formula  space group  system  experiment  method  remark  result
Cu4Ni  I4/mmm  -  -  PBEsol  -  density of states N(E) averaged over approximately EF ± 0.2 eV 0.527 states/eV per atom
Co2FePb  Fm-3m  -  -  WC  -  net spin moment 1.41 μ_B/atom
AgPt2Sc  P4/mmm  -  -  r2SCAN-L  -  E_f -0.82 eV/atom
Lu2O  P-3m1  -  -  HSE12s  -  density of states N(E) averaged over approximately EF ± 0.2 eV 0.776 states/eV per atom; average vF 4.068 10⁵ m/s
chalcopyrite AgGaTe2  -  under an applied pressure of 1 GPa  AgGaTe2 (chalcopyrite, I-42d) at ambient pressure: density = 6.05 g/cm³ (X-ray); AgGaTe2 (I-42d) at ambient pressure: a = 6.288, c = 11.94 Å (diffraction)  HSE06  -  lattice parameter a 6.330 Å; c-axis lattice parameter 12.05 Å; density ρ 5.951 g/cc; mean nearest-neighbor separation 2.663 Å; minimum distance from Ag to its nearest neighbors 2.774 Å; maximum first-shell bond length around silver 2.774 Å
AlO6TaTi  P42nm  -  -  MACE-MPA-0 (machine-learned potential)  -  V/N 10.6 Å^3/atom
Au3Y4Zn  P4/mmm  -  -  r2SCAN+SOC  -  V/N 22.8 Å^3/atom
Cu3La2Sn6  I4mm  -  -  PET-OMat-S (machine-learned potential)  without LO-TO splitting  highest optical phonon frequency at Γ 214 cm⁻¹